Computed values

Cu3Au-type CrPt₃
functional: PBEsol
calculated band gap: 0.0 eV

La2Mg5Si3 [P4mm]
functional: SCAN+rVV10
calculated band gap: 0.0 eV

RbBa2TaO5 [Immm], (100) surface, 6.1 Å film
functional: PBEsol
calculated band gap: 2.1 eV

Ti₃Pd₃Ge₂Si, thin (101̄0)-oriented layer, about 11 Å thick (on the ordered crystal's own axes), with Sn for the outermost Ge
functional: r2SCAN
calculated band gap: 0.0 eV

cesium bromide CsBr₃ [No. 62], (010) slab, 13.1 Å film
functional: r²SCAN+SOC
calculated band gap: 2.5 eV

Hf2In4Ga [P4/mbm]
functional: PBEsol
calculated band gap: 0.0 eV

W3Ta2MoAl2 [Pm]
functional: HSE06
calculated band gap: 0.0 eV

cobalt silicide Co₃Si [No. 63], (010) slab, 7.3 Å film
functional: LDA
calculated band gap: 0.0 eV
measured: bulk Co3Si (phase not stated): band gap = 0 eV (metallic, no gap)

intermetallic BaSr₂Pd [No. 63], (001) slab, 10.4 Å film
functional: HSE12s
calculated band gap: 0.0 eV

intermetallic Y₂Rh₂Au [No. 127], (100) slab, 7.1 Å film
functional: HSE06
calculated band gap: 0.0 eV

monoclinic Cu2GeS3 [Cc]
functional: HSE06
calculated band gap: 1.5 eV
measured: band gap = 1.59 eV (exciton photoluminescence)

intermetallic YbCuBi [No. 186], (101̄0) slab, 15.9 Å film
functional: PBEsol
calculated band gap: 0.0 eV

CaYRh4Sn2 [P-6m2], (11-20) surface, 8.9 Å film
functional: HSE06
calculated band gap: 0.0 eV

Ti3GaO6 [R3]
functional: rVV10
calculated band gap: 0.0 eV

Bi₂Sb₂S₃Te₃ [No. 10], freestanding sheet, 1 layer
functional: HISS
calculated band gap: 0.6 eV

Hg2Zn2S3Se [Cm], (010) surface, 10.0 Å film
functional: TM
calculated band gap: 1.4 eV

Zr2Ti3Ni2 [C2/m]
functional: HSE06
calculated band gap: 0.0 eV

zirconium iron aluminum silicide Zr₃FeAl₃Si₂ [No. 189], (101̄0) slab, 17.1 Å film
functional: HSE06
calculated band gap: 0.0 eV

MgPb₂S₂Se [No. 164], (112̄0) slab, 8.1 Å film
functional: HSE06
calculated band gap: 2.4 eV

hafnium oxide Hf₃O [No. 182]
functional: HSE06
calculated band gap: 0.0 eV

CdZnSeTe [No. 9]
functional: MS-PBEl
calculated band gap: 1.0 eV

lithium cobalt oxide Li₃CoO [No. 166]
functional: PBEsol
remark: doubtful: the run may have ended in a false, metastable or unconverged electronic or spin state
calculated band gap: 0.0 eV

wurtzite GaP, (112̄0) slab, 5.7 Å film
functional: PBEsol
calculated band gap: 1.0 eV
measured: GaP (P63mc): band gap = 2.19 eV (nanostructure, film, 10 K, photoluminescence excitation)

intermetallic Ca₂NiCu [No. 160], (112̄0) slab, 8.1 Å film
functional: PBEsol
calculated band gap: 0.0 eV